Simulation summary

ordered Cs₀.₇₅K₁.₂₅O (space group Cm, #8), treated as non-magnetic by DFT-r2SCAN => average volume per atom 26.2 A^3/atom
B2O2S (space group R3) by DFT-PBE => average volume per atom 25.6 A^3/atom
LaPtAl (space group P-6m2, #187) by DFT-r2SCAN => average volume per atom 23.4 A^3/atom
KNiAs (space group P4/nmm, #129) by r2SCAN+rVV10 => average volume per atom 21.3 A^3/atom
CrPdAu₃ (space group Cmcm, #63) by DFT-r2SCAN => average volume per atom 16.4 A^3/atom
LiZrAu₂Sn₂ (space group I-42d, #122) by DFT-r2SCAN => average volume per atom 22.1 A^3/atom
LaNi₂H₆ (space group P6/mmm, #191) by DFT-r2SCAN => average volume per atom 8.4 A^3/atom
SiP2 (space group Cmm2) by r2SCAN+rVV10 => average volume per atom 18.1 A^3/atom [measured: SiP2 (Pa-3): volume = 15.36 Å³/atom (diffraction)]
LaIr₂SnSi (space group P4/nmm, #129) by DFT-PBE => average volume per atom 20.2 A^3/atom
chalcopyrite CdSiAs₂ by r2SCANh => average volume per atom 23.8 A^3/atom
LiCaPtSb (space group F-43m, #216) by DFT-PBE => average volume per atom 20.9 A^3/atom
Cs₂CrCl₆ (space group Fm-3m, #225) by r2SCAN+U+rVV10 => average volume per atom 28.5 A^3/atom
KPtIO₆ (space group P312, #149) by DFT-r2SCAN => average volume per atom 15.6 A^3/atom
LuIrAl (space group Pnma, #62) by DFT-PBE => average volume per atom 18.6 A^3/atom
SrNi₂Pt₃ (space group P6/mmm, #191) by DFT-r2SCAN => average volume per atom 16.9 A^3/atom
BaCoO₃ (space group R-3m, #166) by DFT-r2SCAN => average volume per atom 12.4 A^3/atom [measured: BaCoO3 (P-6m2): volume = 13.11 Å³/atom (diffraction)]
Co2O2(SO4)·3H2O (space group P-1) by r2SCAN+rVV10 => average volume per atom 8.5 A^3/atom
GdFe₃NiB₄ (space group Pmn2₁, #31) by DFT-r2SCAN => average volume per atom 10.1 A^3/atom
Al₂VO₃(OH)₃ (space group Pnma, #62) by r2SCAN+U+rVV10 => average volume per atom 7.7 A^3/atom
CH₃PCl₃ (space group P1, #1) by r2SCAN+D4 => average volume per atom 18.9 A^3/atom
BaNi2Ga2 (space group Cmcm) by r2SCAN+rVV10 => average volume per atom 20.5 A^3/atom
RbFeBr₃ (space group P6₃/mmc, #194) by r2SCAN+rVV10 => average volume per atom 29.1 A^3/atom
Zn₂WPN₅ (space group Cc, #9) by DFT-r2SCAN => average volume per atom 13.3 A^3/atom
BaLu2ZnO5 (space group Pmmn) by DFT-r2SCAN => average volume per atom 13.4 A^3/atom
Co₉Pd (space group Amm2, #38) by DFT-r2SCAN => average volume per atom 11.2 A^3/atom
K₄MnO₃I₂ (space group C2/m, #12) by r2SCAN+rVV10 => average volume per atom 29.7 A^3/atom
BaPa₂O₆ (space group P6₃/mcm, #193) by DFT-r2SCAN => average volume per atom 18.9 A^3/atom
ordered BeGe₀.₅Si₀.₅N₂ (space group I-4, #82) by r2SCANh => average volume per atom 8.7 A^3/atom
ordered Au₃I₀.₅Br₁.₅ (space group Cmcm, #63) by DFT-r2SCAN => average volume per atom 29.0 A^3/atom
La₂Mn₂Ti₂O₁₁ (space group Cm, #8) by DFT-r2SCAN => average volume per atom 11.5 A^3/atom
KAu₃S₂ (space group P-3m1, #164) by DFT-HSE06 => average volume per atom 29.6 A^3/atom
LiAuSn (space group P6₃/mmc, #194) by DFT-r2SCAN => average volume per atom 19.3 A^3/atom [measured: volume = 19.01 Å³/atom (diffraction)]